When GeNi6Sc2 (C2/m, no. 12) is calculated with r²SCAN, the formation energy is -0.4 eV/atom.

We ran r2SCAN+U on the (110) Fe2O5Sr3 surface (Immm, no. 71) and found that its surface energy per unit area is 0.9 J m⁻².

We ran r²SCAN on Au2MgScSi2 (P-6m2, no. 187) and found that its net magnetization is 0.0 Bohr magnetons per atom.

We ran r²SCAN on O12SnV6 (R-3, no. 148) and found that its modulus of rigidity (G) is 66 GPa and its Young's modulus is 179 GPa.

We ran r²SCAN on Ba2La2O5 (Pnma, no. 62) and found that its flatness of the equilibrium crystal shape is 1.045, its Wulff-shape surface energy Σγ_hkl A_hkl/ΣA_hkl is 0.78 J m⁻², its E_form (5 nm NP) is -3.084 eV/atom and its sphericity of the Wulff shape is 0.94.

When Ba24O36ScSr11 (Pmm2, no. 25) is calculated with r2SCAN0, the net magnetization is 0.0 Bohr magnetons per atom.

We ran the study of adsorption in HSE06 (starting from r2SCAN's structures) on the (001) CuGe2Hf2 surface (C2/m, no. 12) and found that its DFT-HSE06 adsorption energy of atomic hydrogen is -0.541 eV.

When the (112) Au2CuPd8 surface (C2/m, no. 12) is calculated with r²SCAN, the work function φ is 5.2 eV.

When NiOs (P4/mmm) is calculated with r²SCAN, the modulus of rigidity (G) is 142 GPa and the Young's modulus is 371 GPa.

When CrGe15O48Sr16 (Fm-3m, no. 225) is calculated with r2SCANh, the formation energy is -2.5 eV/atom.

We ran r2SCAN+U on the (100) face of manganochromite (Cr2MnO4) and found that its surface energy per unit area is 1.5 J m⁻².

When the (001) surface of V3Cr2 (I4/mmm) is calculated with r²SCAN, the work function φ is 3.4 eV.

When Al2Ge3Mg3O12 garnet is calculated with a hybrid's calculation of manganese's light (HSE06 ΔSCF on r2SCAN+U's structure, scaled to measurement), the E_em(Mn²⁺) is 2.228 eV.

When a neutral N vacancy in SrMg2N2 (P-3m1) (N-rich) is calculated with r²SCAN, the E_form is 4.2 eV.

When C8NbTi7 (Fm-3m, no. 225) is calculated with r²SCAN, the cell volume per atom is 10 Å^3/atom.

When the (110) α-Si2W surface is calculated with r²SCAN, the surface energy per unit area is 2.4 J m⁻².

When the (110) GaO4Ta surface (Pnc2, no. 30) is calculated with band alignment (HSE06, as a correction to r2SCAN), the ΔE_c vs cubic SiC (HSE06) is 0.41 eV, the HSE06 valence band offset (hole barrier) from cubic SiC is 2.45 eV and the lower of the HSE06 electron and hole injection barriers from cubic SiC at the lowest-energy surface is 0.41 eV.

We ran rev-vdW-DF2 on MgSnF4 (C2) and found that its cell volume per atom is 14 Å^3/atom.

We ran r2SCAN+rVV10 on ordered AgCd0.5Zn0.5 (P4/mmm, no. 123) and found that its bulk elastic modulus is 104 GPa.

When the (10-10) Er3In3Rh2 surface (P-62m, no. 189) is calculated with r²SCAN, the work function φ is 3.8 eV.

When BCs3S3 (P21/c, no. 14) is calculated with the study of doping limits (r2SCAN, against HSE06's band edges), the n-type Fermi-level pinning position below the conduction band edge is 0.639 eV and the p-type Fermi level limit above E_v is -0.03 eV.

When CuKO (I4/mmm, no. 139) is calculated with an optimally tuned hybrid (PBE-based), the tuned short-range exact-exchange admixture is 25.4 % and the Wannier function spread (tuning orbital) is 1.87 Å².

When the (211) Ba4In2Se5Te2 surface (P4/mbm, no. 127) is calculated with r2SCAN+rVV10, the surface energy per unit area is 0.6 J m⁻².

When the (110) surface of Ti4Cu2O (Fd-3m) (slab: large) is calculated with r²SCAN, the ΔE_F* (r2SCAN) is -2.97 eV.

When the (10-10) surface of HfMn2 (P63/mmc) is calculated with r²SCAN, the surface energy per unit area is 2.1 J m⁻².

We ran r2SCAN+rVV10 on Ga2MgN4Sn (Pmn21, no. 31) and found that its crystal density is 5.61 g/cm³ and its E_coh is 4.41 eV/atom.

We ran r²SCAN on KV3O7 (Pmmn) and found that its crystal density is 3.15 g/cm³, its energy above the lowest-energy combination of other phases is 33 meV atom⁻¹ and its E_coh is 5.73 eV/atom.

We ran r²SCAN on cubic CTi2 and found that its crystal density is 4.47 g/cm³, its energy above the lowest-energy combination of other phases is 5 meV atom⁻¹, its E_coh is 6.41 eV/atom and its DOS at E_F is 0.38 per eV per atom.

We ran r²SCAN on As3Sc5 (Pnma, no. 62) and found that its equilibrium crystal shape (ECS) elongation is 1.05, its flatness of the equilibrium crystal shape is 1.02, its proportion of the equilibrium particle surface occupied by the dominant facet type is 30 %, its Wulff-shape surface energy Σγ_hkl A_hkl/ΣA_hkl is 1.231 J m⁻², its E_form (5 nm NP) is -1.053 eV/atom and its sphericity of the Wulff shape is 0.95.

When the (100) CdTe3Zn2 surface (Imm2, no. 44) is calculated with r2SCAN+rVV10, the surface energy per unit area is 0.4 J m⁻².

When CuLa3Pt2 (Pnma, no. 62) is calculated with r2SCAN+rVV10, the crystal density is 9.56 g/cm³, the energy above the lowest-energy combination of other phases is 31 meV atom⁻¹, the E_coh is 5.70 eV/atom and the DOS at E_F is 0.92 per eV per atom.

When Ba2N3Ta (C2/c, no. 15) is calculated with HSE06+D3, the formation energy is -1.2 eV/atom.